r²SCAN+rVV10 gives triclinic VMoS4F (P-1, #2) a maximum local magnetic moment of 1.54 μB, a net magnetization of 0.00 T, a Fermi-level spin polarization magnitude of 0.00 % and a FM stabilisation energy against the most favourable competing order of -6 meV per magnetic atom.
r²SCAN+U predicts that orthorhombic CuNi2PtO5 (Cmmm, #65) (remark: the magnetic order is undecided) has a maximum local magnetic moment of 1.67 μB, a net magnetization of 0.00 T and a Fermi-level spin polarization magnitude of 34 %.
r²SCAN gives monoclinic Fe4Ge3 (C2/m, #12) (remark: the magnetic order is undecided) a maximum local magnetic moment of 2.64 μB, a net magnetization of 0.02 T, a Fermi-level spin polarization magnitude of 7 % and a FM stabilisation energy against the most favourable competing order of -22 meV per magnetic atom.
r²SCAN predicts that half-Heusler MnAuSn has a maximum local magnetic moment of 4.25 μB, a net magnetization of 0.77 T, a Fermi-level spin polarization magnitude of 25 % and a FM stabilisation energy against the most favourable competing order of 114 meV per magnetic atom. Experimentally, it has an ordered moment of 3.8 μB (for Mn) and a saturation moment per atom of 1.267 μB (saturation magnetisation).
r²SCAN gives Fe3Rh2 (R-3m) a maximum local magnetic moment of 3.25 μB, a net magnetization of 2.01 T, a Fermi-level spin polarization magnitude of 50 % and a FM stabilisation energy against the most favourable competing order of 216 meV per magnetic atom. Experimentally, Fe0.6Rh0.4 (alloy) has a saturation moment per atom of 2.26 μB (0 K).
r²SCAN predicts that cubic ZrTi2Nb (Fm-3m, #225) has a maximum local magnetic moment of 1.28 μB, a net magnetization of 0.00 T, a Fermi-level spin polarization magnitude of 0.00 % and a FM stabilisation energy against the most favourable competing order of -95 meV per magnetic atom.
r²SCAN+rVV10 gives monoclinic Cr2Ge3O10 (Cm, #8) a maximum local magnetic moment of 1.85 μB, a net magnetization of 0.33 T and a FM stabilisation energy against the most favourable competing order of 7 meV per magnetic atom.
r²SCAN gives tetragonal La2CuSiN4 (I-4, #82) a maximum local magnetic moment of 0.44 μB, a net magnetization of 0.11 T and a FM stabilisation energy against the most favourable competing order of 3 meV per magnetic atom.
r²SCAN+U gives monoclinic AgMnSbO4F2 (P21/c, #14) a maximum local magnetic moment of 2.63 μB, a net magnetization of 0.00 T and a FM stabilisation energy against the most favourable competing order of -4 meV per magnetic atom.
r²SCAN predicts that WReCo4B2 (Amm2) has a maximum local magnetic moment of 0.86 μB, a net magnetization of 0.04 T, a Fermi-level spin polarization magnitude of 4 % and a FM stabilisation energy against the most favourable competing order of -12 meV per magnetic atom.
r²SCAN predicts that Ba3MoOSe4 (P4/mmm) has a maximum local magnetic moment of 1.04 μB, a net magnetization of 0.00 T, a Fermi-level spin polarization magnitude of 0.00 % and a FM stabilisation energy against the most favourable competing order of -13 meV per magnetic atom.
r²SCAN+U gives monoclinic Cu7PdO6 (C2/m, #12) a maximum local magnetic moment of 0.65 μB, a net magnetization of 0.00 T and a FM stabilisation energy against the most favourable competing order of -19 meV per magnetic atom.
r²SCAN+U gives tetragonal CoRuBO5 (P4/nmm, #129) a maximum local magnetic moment of 2.49 μB, a net magnetization of 0.00 T and a FM stabilisation energy against the most favourable competing order of -38 meV per magnetic atom.
r²SCAN predicts that Cs3PrN2 (P-421m) (remark: 4f moments left out; the magnetic order is undecided) has a maximum local magnetic moment of 0.14 μB, a net magnetization of 0.02 T and a Fermi-level spin polarization magnitude of 26 %.
r²SCAN predicts that hexagonal Y4Mn3Co3Al2 (P-6m2, #187) has a maximum local magnetic moment of 3.63 μB, a net magnetization of 0.03 T, a Fermi-level spin polarization magnitude of 14 % and a FM stabilisation energy against the most favourable competing order of -100 meV per magnetic atom.
r²SCAN+U gives ludwigite (Mg2FeO2(BO3)) a maximum local magnetic moment of 3.98 μB, a net magnetization of 0.00 T and a FM stabilisation energy against the most favourable competing order of -8 meV per magnetic atom.